Mn₃Sr₄F₁₄ (#189) was studied in PBE+U, where its largest local spin magnetic moment μ_spin equals 4.670 μB.
Li2MnVO5 (P4/nmm) was studied in PBE+U, where its largest local spin magnetic moment μ_spin equals 4.040 μB.
Within PBE+U, LiCrOF3 (P21) is found to have a largest local spin magnetic moment μ_spin of 2.290 μB.
A two-dimensional crystal of VSeTe was studied in AM05, where its largest local spin magnetic moment μ_spin equals 1.204 μB.
Ir₆EuGe₄ (#187) was studied in PBE+U, where its largest local spin magnetic moment μ_spin equals 6.670 μB.
MnCoBa₂O₅ (#46) was studied in PBE+U, where its largest local spin magnetic moment μ_spin equals 3.850 μB.
Experimentally, unstrained MnCO3 (calcite, R-3c) has an ordered moment of 5 μB (for Mn). Within GGA-PBEsol, rhodochrosite (MnCO3) (R-3c) (+0.5% uniaxial strain along [11-20]) is found to have a largest local spin magnetic moment μ_spin of 4.124 μB, an E_strained − E_unstrained of 0.086 meV/atom and a uniaxial stress (tension positive) of 0.661 GPa.
Rh₃Cr₂Sb (#164) was studied in GGA-PBE, where its largest local spin magnetic moment μ_spin equals 3.170 μB.
Within LDA, Ni₄CaO₈ (#166) (-2.4% biaxial strain in the (0001) plane) is found to have a largest local spin magnetic moment μ_spin of 1.152 μB.
Within PBE+D3(BJ), VMoS₂Se₂ (#156) is found to have a largest local spin magnetic moment μ_spin of 0.714 μB.
In experiments on MnBaSb2 (I4/mmm), the ordered moment is 3.95 μB (for Mn, at 4 K, by neutron diffraction, on a single crystal). MnBaSb₂ (#139) (-0.75% uniaxial strain along [110]) was studied in HSE, where its largest local spin magnetic moment μ_spin equals 4.335 μB.
Within HSEsol, Na3GdBr6 (R3) (+0.75% uniaxial strain along [0001]) is found to have a largest local spin magnetic moment μ_spin of 6.870 μB.
Within LDA (VWN), trirutile VTa₂O₆ (spins ferromagnetic) is found to have a largest local spin magnetic moment μ_spin of 1.896 μB.
Within LAK, MoCu2Al (F-43m) (on the lattice of NiCu2Al) (remark: doubtful) is found to have a largest local spin magnetic moment μ_spin of 1.866 μB.
Within HSE, FeSbO₄ (iron antimonate) (#65) (+1.2% uniaxial strain along [010]) is found to have a largest local spin magnetic moment μ_spin of 4.069 μB.
Within GGA-PBEsol, ordered MnSe₀.₅Te₀.₅ (#187) (-1.2% biaxial strain in the (0001) plane) is found to have a largest local spin magnetic moment μ_spin of 3.942 μB.
Mn₂NiLa₄O₁₀ (#139) was studied in r²SCAN, where its largest local spin magnetic moment μ_spin equals 3.810 μB.
Within r²SCAN+rVV10, AgMnAs (P4/nmm) is found to have a largest local spin magnetic moment μ_spin of 4.080 μB.
Within r²SCAN, VGa₂Ni₃O₈ (#166) is found to have a largest local spin magnetic moment μ_spin of 1.650 μB.
Co₄Mn₃BaO₁₂ (#204) was studied in PBE+U, where its largest local spin magnetic moment μ_spin equals 3.950 μB.
Co₃Li₂B (#212) was studied in GGA-PBE, where its largest local spin magnetic moment μ_spin equals 1.070 μB.
Within PBEsol+D3(BJ), In₂CuGeO₆ (#187) (+3% biaxial strain in the (11-20) plane, other dimensions held) is found to have a largest local spin magnetic moment μ_spin of 0.585 μB.
TaTiPb₂O₆ (#123) (-0.8% uniaxial strain along [110]) was studied in GGA-PBEsol (remark: doubtful), where its largest local spin magnetic moment μ_spin equals 0.000 μB.
Sr2FeOsO6 (Fm-3m) (+3% biaxial strain in the (111) plane, other dimensions held) was studied in GGA-PBE, where its largest local spin magnetic moment μ_spin equals 3.687 μB and its E_strained − E_unstrained equals 20.19 meV/atom.